DFT results

r2SCAN gives L10 FePt (space group P4/mmm) (at 4 GPa) a net moment of 1.80 μB/atom. In experiments on FePt (P4/mmm) at ambient pressure, the net moment is 1.7 μB/atom.

PET-OMat-S (machine-learned potential) predicts that orthorhombic NbV3Ge8 (space group Immm) has a volume of 15.4 Å³/atom.

PBEsol+DMFT gives CrGa3 (space group I4/mmm) (remark: not the ground state) a largest lasting moment of a d shell in the paramagnet of 2.583 μB and a largest instantaneous moment of a d shell of 3.082 μB.

PET-OMat-S (machine-learned potential) predicts that MgZnO2 (space group Cm) (+1.6% biaxial strain in the (001) plane) has an energy relative to the unstrained cell of 3.544 meV/atom and a mean in-plane stress, positive in tension of 2.841 GPa.

rVV10 gives monoclinic C8H5NiS5 (space group P21) (external pressure of 1.5 GPa) (remark: without LO-TO splitting) a top optical phonon of 3183 cm-1.

HISS gives Ta2Pt2AlIn (space group P-4m2) a theoretical band gap of 1.71 eV.

HSE06 gives tetragonal MnReIr8 (space group P4/m) (spin-parallel state) a net moment of 0.36 μB/atom.

HSE06 predicts that cubic spinel zinc gallate ((001) in-plane biaxial strain of +0.5%) (remark: doubtful) has a hole mass (harmonic mean over directions) of 1.490 m_e.

HSE06 predicts that tetragonal ScCr2Ge2 (space group I4/mmm) ((001) in-plane biaxial strain of -0.5%) has a volume of 17.3 Å³/atom.

HSE06 gives orthorhombic IrCo6Pt5 (space group Cmmm) a theoretical band gap of 0.00 eV.

MACE-MPA-0 (machine-learned potential) predicts that hexagonal Ti4InC2O (space group P-6m2) has an elastic constant C44 of 52.96 GPa, a Poisson's ratio (Hill average) of 0.287, a longitudinal speed of sound in a polycrystal of 6.804 km/s, a transverse speed of sound in a polycrystal of 3.717 km/s and an elastic Debye temperature of 530.0 K.

PBEsol predicts that monoclinic WNiRu3 (space group Cm) has a theoretical band gap of 0.00 eV.